* diamond cubic Si: HSEsol computed smallest valence-to-conduction band gap at the same k-point 3.306 eV [measured: smallest direct gap = 3.5 eV (approximate value)]
* In3GaO6 (R3): GLLB-SC computed smallest valence-to-conduction band gap at the same k-point 2.989 eV
* cubic perovskite BaO3Zr: GW (G0W0@PBEsol) computed smallest valence-to-conduction band gap at the same k-point 5.019 eV [measured: smallest direct gap = 4.89 eV (cubic perovskite, UV-visible transmittance)]
* HfO4Si (Fmmm): MS2 computed smallest valence-to-conduction band gap at the same k-point 4.617 eV
* AsGaInP (Cm): PBE0 computed smallest valence-to-conduction band gap at the same k-point 1.668 eV
* fluorite CdF2 (Fm-3m): HSE06@PBE computed smallest valence-to-conduction band gap at the same k-point 5.487 eV [measured: smallest direct gap = 8.7 eV]
* GeS (R3m), +2% strain along [0001], no Poisson relaxation: PBEsol0 computed smallest valence-to-conduction band gap at the same k-point 0.982 eV [measured: unstrained GeS (Pnma): smallest direct gap = 1.7 eV (single crystal, 20 K, photoreflectance)]
* CdGeMgO6Sn (R3), +2% strain along [1-100], no Poisson relaxation: GGA-PBEsol computed smallest valence-to-conduction band gap at the same k-point 1.487 eV
* Cu2O (Pn-3m): r2SCAN+rVV10 computed smallest valence-to-conduction band gap at the same k-point 0.780 eV [measured: band gap = 2.17 eV]
* TiSiC2 (P3m1), +1.5% biaxial strain in the (0001) plane: GGA-PBEsol computed smallest valence-to-conduction band gap at the same k-point 1.332 eV
* Al5InN6 (P31m): GGA-PBEsol computed smallest valence-to-conduction band gap at the same k-point 2.865 eV
* PtS6TiZr, 2D sheet, biaxial in-plane strain ε = +3%: HSE computed smallest valence-to-conduction band gap at the same k-point 2.139 eV
* BO4V (I-4), at a pressure of 2 GPa: HSE computed smallest valence-to-conduction band gap at the same k-point 4.516 eV
* Y2TaNbO8 (C2): mBJ computed smallest valence-to-conduction band gap at the same k-point 4.718 eV
* rocksalt GeTe: HSE computed smallest valence-to-conduction band gap at the same k-point 0.581 eV
* S3Sb4SeTe2, 2D sheet, εxx = +4%, other strain components zero, x ∥ shortest lattice vector: SCAN computed smallest valence-to-conduction band gap at the same k-point 0.976 eV
* AsGa6P4Sb (Cm): GGA-PBEsol computed smallest valence-to-conduction band gap at the same k-point 0.737 eV
* AlIn2N3 (P-3m1), at a pressure of 4 GPa: GW (G0W0@PBE) computed smallest valence-to-conduction band gap at the same k-point 1.772 eV
* GeBiSbTe4, sheet, +0.5% biaxial strain in its plane: HSE06@PBE computed smallest valence-to-conduction band gap at the same k-point 0.902 eV
* AlBP2 (Pm), +1% [001] uniaxial strain: PBE0@PBE computed smallest valence-to-conduction band gap at the same k-point 1.954 eV
* Si2Sn (I-4m2), -2.25% (001) biaxial strain: GW (G0W0@PBE) (remark: doubtful: the step to a band edge, which was taken from another method's bands, may not hold here) computed smallest valence-to-conduction band gap at the same k-point 0.791 eV
* BaPbZr2O6 (Pmm2), +1.6% uniaxial strain along [001]: GGA-PBE computed smallest valence-to-conduction band gap at the same k-point 3.677 eV
* Se (P3_121): LDA computed smallest valence-to-conduction band gap at the same k-point 0.229 eV [measured: smallest direct gap = 1.95 eV (at an unstated temperature)]
* MgO3Zn2 (P3m1): LDA computed smallest valence-to-conduction band gap at the same k-point 1.186 eV [measured: MgO3Zn2 (alloy, P63mc): band gap = 3.99 eV (film, optical transmission)]